Simulation summary

formula & symmetry & system & method & remark & result & observed \\
\hline
lanthanum digermanide & P6/mmm, #191 & (11-20) surface & r²SCAN+rVV10 & - & work function 3.54 eV & - \\
ordered W0.5Mo0.5B & I4_1md, #109 & point defect H_i & r2SCAN & - & binding energy of one added H atom -1.56 eV; volume that one added H atom takes up 2.8 Å³; change of the cell's net moment with one H atom added 0.00 μB & - \\
Al7Ta16NbO48 & Fmmm & - & r2SCAN & - & formation energy -3.02 eV per atom & - \\
InGaS2 & R3m & - & r²SCAN+rVV10 & - & density 4.32 g/cm³; energy above competing phases 48 meV/atom & - \\
Ir3Ru2B3 & P3m1, #156 & (0001) surface & r2SCAN & - & adsorption energy of O by r2SCAN 0.68 eV; adsorption energy of N by r2SCAN 0.15 eV; adsorption energy of N less that of O by r2SCAN -0.54 eV & - \\
Ti4Ge2C3 & R-3m, #166 & (01-18) surface & r2SCAN & - & work function 4.12 eV & - \\
RhGe & Pnma & - & r2SCAN & - & formation energy -0.56 eV per atom & formation enthalpy = -110 kJ/mol (by direct synthesis calorimetry) \\
Zn5Rh6Ta & Cmmm, #65 & - & r2SCAN & - & volume 13.7 Å³ per atom & - \\
Ca2LaReO12P2 & I4_1/amd, #141 & (110) surface & r2SCAN & - & surface energy 0.63 J/m² & - \\
V4HfO6 & Pnma, #62 & - & r²SCAN+U & - & theoretical least direct gap 2.53 eV; theoretical band gap with spin-orbit coupling 2.45 eV & - \\
sodium disilicate & Pbcm, #57 & - & HSE06 & - & theoretical least direct gap 6.43 eV & - \\
MgRb2H4 & Pnma, #62 & - & HSE06 & - & theoretical least direct gap 5.01 eV; theoretical band gap with spin-orbit coupling 4.97 eV & - \\
AlIn2Mg4Ag3S10 & C2, #5 & - & r2SCAN & - & volume 23.1 Å³ per atom & - \\
ScAl3N4 & Cm & - & r²SCAN+rVV10 & - & formation energy -1.66 eV per atom & - \\
ZnBeAlPN4 & I-4 & (110) surface & r2SCAN & - & surface energy 2.61 J/m² & - \\
GaCo2O6 & P4_2/mnm, #136 & - & r2SCAN & - & volume 9.1 Å³ per atom & - \\
InCuAsO3I & P-1, #2 & point defect N_O & r²SCAN+rVV10, against HSE06's band edges & - & N's acceptor level above the valence-band top 0.15 eV; defect's deepest level, from the nearer band edge 0.15 eV & - \\
GaIrMn & P6_3/mmc, #194 & - & r2SCAN & - & volume 14.5 Å³ per atom & - \\
Hg2AlBr5 & P21 & - & r²SCAN+rVV10 & - & formation energy -0.86 eV per atom & - \\
AcCs2F5 & Pnma, #62 & - & PBEsol, at the ground state's structure & - & estimated depth of Ce³⁺'s 5d level below the conduction band 0.25 eV & - \\
Cu2TaSi2 & P-3m1, #164 & - & r2SCAN & - & volume 14.9 Å³ per atom & - \\
Sc2ON & I4_1/amd, #141 & - & r2SCAN & - & formation energy -2.76 eV per atom & - \\
Ti11Ba4O26 & P1, #1 & (110) surface & band alignment in G0W0 (on r²SCAN's bands) & a learned potential puts a cut that couldn't be used 0.21 J/m² lower & ionisation energy by G0W0 at the most stable face 7.90 eV; electron affinity by G0W0 3.40 eV & - \\
ScYGe3 & P6_3/mmc, #194 & - & r2SCAN & - & bulk modulus 83 GPa & - \\
CaSb & P-62m, #189 & - & r2SCAN & - & mean energy of a set of vacancies 1.41 eV & - \\
AuW2Ta3Sb & I4/mmm, #139 & - & r2SCAN & - & density 15.27 g/cm³; cohesive energy 6.61 eV/atom; states at Fermi level 0.604 per eV per atom & - \\
La3NTe3 & Pnma, #62 & - & r²SCAN+rVV10 & - & density 6.30 g/cm³; energy above competing phases 3 meV/atom; cohesive energy 5.48 eV/atom & - \\
Y2CaO4 & Fd-3m, #227 & (111) surface & r2SCAN & - & surface energy 1.56 J/m² & - \\
double perovskite OsSr2LiO6 & - & (213) surface & r2SCAN & - & surface energy 0.80 J/m² & - \\
Ag2MgSnS4 & I-4 & - & HSE06 with spin-orbit coupling where it matters, averaged at 300 K, over all directions & - & mean hole mass in HSE06 1.09 mₑ & - \\
Nb4C5 & Pm, #6 & non-spin-polarized & r2SCAN & - & volume 11.3 Å³ per atom & - \\
ordered RuGe0.5Si0.5 & Fm-3m, #225 & - & r2SCAN & - & bulk modulus 256 GPa & - \\